Computed values

| compound | space group | case | method | remark | result | measured |
|---|---|---|---|---|---|---|
| ZrTi2NbN4 | R3m | - | r2SCAN | - | DOS within ~0.2 eV of EF 0.428 states/eV per atom | - |
| orthorhombic NaTaO3 | Cmmm, orthorhombic | - | AM05 | - | calculated energy gap 2.19 eV | NaTaO3 (perovskite, Pnma): band gap 4.0 eV (approximate) |
| monoclinic K4NiPdS4 | C2/m, monoclinic | -3.6% equibiaxial strain in (001) | HSE06 | - | unit cell dimension a 9.700 Å; cell parameter along the b axis 6.884 Å; lattice constant c 7.081 Å; mass density 3.311 g cm⁻³; average nearest-neighbor distance 2.617 Å; shortest center-to-vertex distance in the Pd coordination polyhedron 2.365 Å | - |
| orthorhombic RuNiPt5Al | Pmm2, orthorhombic | - | PBEsol | - | reflectivity at 589 nm 66.05 %; refractive index at a wavelength of 589 nm 2.809; k at 589 nm 4.311; refractive index at a wavelength of 193 nm 1.622; k at 193 nm 1.566 | - |
| tetragonal NiTa2O6 | P-421m, tetragonal | - | PBEsol | - | largest local spin magnetic moment μ_spin 1.539 μ_B; median optical excitation energy 5.564 eV; energy relative to the P42/mnm ordering 9.717 meV atom⁻¹ | NiTa2O6 (tri-rutile, P42/mnm): ordered moment 1.93 μB (for Ni, 2 K, neutron powder diffraction) |
| monoclinic Mn3TeO8 | P2, monoclinic | - | HSE06 | - | largest local spin magnetic moment μ_spin 3.803 μ_B | - |
| tetragonal Ti2Nb3Ni5 | P4/mmm, tetragonal | - | r2SCAN | - | B0 191 GPa | - |
| triclinic Zn2CdHg2Se2Te3 | P1, triclinic | ordering with P1 symmetry, 54% of pairs unlike | Stillinger-Weber (force field) | - | cell volume per atom 29.2 A^3/atom | - |
| monoclinic Ir2NiCu2Al5 | Cm, monoclinic | +1.5% equibiaxial strain in (010) | HSE12s | - | DOS within ~0.2 eV of EF 0.300 states/eV per atom | - |
| tetragonal TiGe2 | I4/mmm, tetragonal | constrained to the MoGe2 lattice | r2SCAN | - | B0 155 GPa | - |
| rhombohedral Re3PtS4Te4 | R3m, rhombohedral | - | LDA | doubtful: it includes the strain energy of another functional's geometry | formation energy from the elements -0.37 eV per atom | - |
| orthorhombic Cu4Hg2SnGeO8 | Amm2, orthorhombic | - | MACE-MPA-0 (machine-learned potential) | - | lowest optical-branch frequency at the BZ center (negative for an imaginary mode) -56.37 cm-1 | - |
| tetragonal Ti2Nb2WRu3 | P4mm, tetragonal | ordering with P4mm symmetry, 17% of pairs unlike | optB86b-vdW | - | DOS within ~0.4 eV of EF 0.674 states/eV per atom | - |
| tetragonal Ge2ZrSnO6 | P4/mmm, tetragonal | - | LDA | - | cell volume per atom 12.8 A^3/atom | - |
| Nb5Mn4Ru | P4/mmm | - | mBEEF | - | DOS within ~0.2 eV of EF 0.422 states/eV per atom | - |
| monoclinic Cr6C5 | C2/m, monoclinic | - | PBEsol | - | average Cr-site bond length (5 nearest neighbors) 1.988 Å | - |
| cubic Ti6InBi | Pm-3, cubic | - | r2SCAN | - | B0 116 GPa | - |
| tetragonal Mn5FeAu2N2 | I4/mmm, tetragonal | - | r2SCAN | - | mass density 9.761 g cm⁻³; average nearest-neighbor distance 2.160 Å; unit cell dimension a 5.679 Å; lattice constant c 7.939 Å; average Mn-site bond length (2 nearest neighbors) 2.002 Å | - |
| monoclinic MgAg2MnO4 | P2/m, monoclinic | -2.25% equibiaxial strain in (001) | LDA | - | calculated energy gap 0.00 eV | - |
| La4In3 | R-3 | - | PET-MAD-S 1.6 (machine-learned potential) | without LO-TO splitting | highest optical phonon frequency at Γ 117 cm-1 | - |
| RbMg2Zn2As3 | P-4m2 | - | AM05 | - | cell volume per atom 23.9 A^3/atom | - |
| orthorhombic PtCuAl3 | Imm2, orthorhombic | - | PET-OMat-S (machine-learned potential) | - | lowest optical-branch frequency at the BZ center (negative for an imaginary mode) 86.29 cm-1 | - |
| rhombohedral Co2AgCu | R-3m, rhombohedral | moments alternating up-down-up-down | WC | - | calculated energy gap 0.00 eV | - |
| tetragonal AuPd4 | I4/mmm, tetragonal | - | PBEsol | - | DOS within ~0.2 eV of EF 1.716 states/eV per atom | - |